## AgInTe2 (silver indium telluride) (I-42m, No. 121), +0.5% biaxial strain in the (110) plane
DFT-r2SCAN results
remark: without LO-TO splitting
maximum zone-center phonon frequency (no LO-TO splitting): 207 cm^-1
expt.: unstrained AgInTe2 (I-42d): highest zone-centre phonon = 168 cm⁻¹ (far-infrared reflectivity)

## B2 Ge1 Mg1 O6 (R-3, No. 148)
DFT (LDA) results
remark: without LO-TO splitting
maximum zone-center phonon frequency (no LO-TO splitting): 1261 cm^-1